Sn$_{2}$Ta$_{2}$TiZrTe$_{12}$ in P1
functional: HISS
remark: doubtful: it includes the strain energy of another functional's geometry
energy of mixing from ZrTaSnTe6 and TiTaSnTe6 in the Cm structure: 1.833 meV/atom

niobium iridium silicide Nb$_{2}$IrSi$_{2}$ in C2/m, Bi dopant on a Si site (Bi$_{\mathrm{Si}}$) (next to 1 Ir, 7 Nb and 1 Si), 1-in-12 replacement
functional: r²SCAN
substitution energy: 3.1 eV

intermetallic NiCu$_{8}$(001) in I4/mmm, 7.1 Å thin film
functional: r2SCAN+rVV10
remark: doubtful
density of states within about 0.2 eV of the Fermi level: 0.360 states/eV per atom

Sr3AlO4F in I4/mcm, Ca substituting for Sr (10-fold site), 1 in 12
functional: HSE06
calculated widest gap near the Fermi level: 5.856 eV
calculated gap between filled and empty levels: 5.856 eV

Ni$_{2}$AgIO$_{6}$ in R3, neutral Ni on the Ag site (Ni$_{\mathrm{Ag}}$), 40 atoms per supercell, pure elements as reference
functional: MS0
remark: doubtful: it includes the strain energy of another functional's geometry
defect formation energy: -2.5 eV

zinc telluride ZnTe in C222
functional: Stillinger-Weber (force field)
remark: doubtful: it relaxed to a cell whose proportions differ from the given one's by over 8%
volume: 27 Å³/atom
expt.: ZnTe (F-43m): volume = 28.08 Å³/atom (diffraction)

HgIn$_{4}$SeTe$_{2}$ in P2/m
functional: HSE06
density of states within about 0.4 eV of the Fermi level: 0.318 states/eV per atom

Ti$_{8}$C$_{3}$N$_{2}$(110) in C2/m, 15.4 Å thin film
functional: GAM
work function: 3.3 eV

ReMo$_{2}$S$_{5}$Te in Cm, two-dimensional crystal, 1-layer-thick film
functional: rVV10
remark: doubtful
work function: 4.8 eV

intermetallic La$_{2}$Pd$_{2}$ZnSn in Pmc2$_{1}$
functional: r²SCAN
mean distance from Sn to its 4 nearest neighbours: 2.800 Å

Cs$_{2}$GeSeTe in P2$_{1}$/m
functional: r²SCAN
hole mass (harmonic mean over directions): 0.523 m_e

cobalt zinc germanide Co$_{2}$ZnGe in P4/mmm, Cu dopant on a Co site (Cu$_{\mathrm{Co}}$), 1-in-16 replacement
functional: PBEsol
remark: doubtful: the cells may be in different spin or electronic states, so their differences needn't come from the stated change
density of states within about 0.4 eV of the Fermi level: 0.614 states/eV per atom

ordered ScSe$_{0.5}$S$_{0.5}$ in R3m
functional: PET-OMat-S (machine-learned potential)
elastic constant C44: 64.77 GPa
Poisson's ratio (Hill average): 0.248
longitudinal speed of sound in a polycrystal: 6.065 km/s
transverse speed of sound in a polycrystal: 3.513 km/s
elastic Debye temperature: 433.6 K

intermetallic YRuSn$_{3}$(100) in I4mm, 7.0 Å thin film
functional: mBEEF
remark: doubtful: the cell's symmetry or starting geometry may have kept it from a lower structure
surface energy: 0.9 J/m2

strontium tantalum fluoride SrTaF$_{7}$ in P2$_{1}$/m, (010)-oriented surface, 7.2 Å thin film
functional: r²SCAN
surface energy: 0.3 J/m2

lithium rhodium fluoride LiRhF$_{6}$ in R$\bar{3}$, Fe dopant on a Rh site (Fe$_{\mathrm{Rh}}$), 1-in-4 replacement
functional: r²SCAN
lattice constant a: 4.881 Å
lattice constant c: 13.40 Å
mean distance from the doped site to its 6 nearest neighbours: 1.763 Å
change in volume per atom: -1.106 %

HfZr3VN5 in I4mm, neutral Zr vacancy (site 2 of 3), 50-atom cell
functional: PBEsol
remark: not the ground state
density of states within about 0.4 eV of the Fermi level: 0.422 states/eV per atom
spin polarisation near the Fermi level: 9.84 %
net spin moment of the cell: 3.033 μB
largest spin moment on one atom: 1.308 μB

ordered Cd$_{0.8}$Hg$_{0.2}$Se in I$\bar{4}$m2
functional: HSE06
lattice constant a: 4.356 Å
lattice constant c: 30.67 Å
density: 5.965 g/cm³
mean distance to the nearest neighbour: 2.662 Å
shortest distance between two atoms: 2.660 Å

Sb$_{4}$Te$_{3}$ in R$\bar{3}$m, Be dopant on a Sb site (Be$_{\mathrm{Sb}}$) (6-fold site), 1-in-16 replacement
functional: r2SCAN+SOC
substitution energy: 0.0 eV

gold rhodium oxide AuRhO$_{2}$ in P6$_{3}$/mmc, neutral native O interstitial (O$_{\mathrm{i}}$), calculated in a cell of 32 atoms
functional: r²SCAN
largest shift of a host atom: 0.232 Å

delafossite InCuO$_{2}$ in R$\bar{3}$m, Mn dopant on a Cu site (Mn$_{\mathrm{Cu}}$), 1-in-7 replacement
functional: BEEF-vdW
substitution energy: -0.3 eV

calcium iridium copper nitride Ca$_{2}$IrCuN in P4/mmm, Ru dopant on an Ir site (Ru$_{\mathrm{Ir}}$), 1-in-6 replacement
functional: HSE06
substitution energy: 0.5 eV

Mo6AgSe8 in R-3, neutral Se vacancy (next to 4 Mo), 30-atom cell, from the pure elements
functional: vdW-DF
remark: doubtful: it includes the strain energy of another functional's geometry
defect formation energy: 1.5 eV

Y6P5Bi in C2/m
functional: HSE06
remark: doubtful: it includes the strain energy of another functional's geometry
energy of formation: -1.7 eV/atom

AlInCu$_{2}$SSe$_{3}$ in P1, Br dopant on a S site (Br$_{\mathrm{S}}$), 1-in-4 replacement
functional: r²SCAN
lattice constant a: 5.652 Å
lattice constant b: 5.674 Å
lattice constant c: 6.964 Å
mean distance from the doped site to its 4 nearest neighbours: 2.756 Å
change in volume per atom: 2.915 %

Zr5RuFe4 in P4/mmm
functional: r²SCAN
remark: doubtful
energy of formation: -0.2 eV/atom

titanium manganese selenide Ti$_{4}$MnSe$_{8}$ in I$\bar{4}$m2, neutral native Ti interstitial (Ti$_{\mathrm{i}}$), 26 atoms per supercell, pure elements as reference
functional: MACE-MPA-0 (machine-learned potential)
defect formation energy: -1.0 eV

molybdenum fluoride MoF$_{5}$ in C2/c, neutral F vacancy defect (Vac$_{\mathrm{F}}$) (site 2 of 3), calculated in a cell of 36 atoms
functional: LDA
net spin moment of the cell: 7 μB
largest spin moment on one atom: 1.330 μB

AuIn4Sb in R-3m, (11-20) surface, 9.2 Å film
functional: PET-MAD-S 1.6 (machine-learned potential)
surface energy: 0.5 J/m2

infinite-layer NiLaO$_{2}$, Al dopant on a Ni site (Al$_{\mathrm{Ni}}$), 1-in-8 replacement
functional: r2SCAN+rVV10
density of states within about 0.4 eV of the Fermi level: 0.095 states/eV per atom
spin polarisation near the Fermi level: -11.92 %
net spin moment of the cell: 1.723 μB
largest spin moment on one atom: 1.163 μB

ordered Ta$_{1.75}$Nb$_{0.25}$C in P3m1, neutral Ta vacancy defect (Vac$_{\mathrm{Ta}}$) (site 7 of 7), calculated in a cell of 48 atoms
functional: r²SCAN
calculated gap between filled and empty levels: 0.000 eV

intermetallic Y$_{4}$ScAu$_{5}$ in P4/mmm
functional: HSE06
remark: doubtful: it includes the strain energy of another functional's geometry
energy of formation: -0.9 eV/atom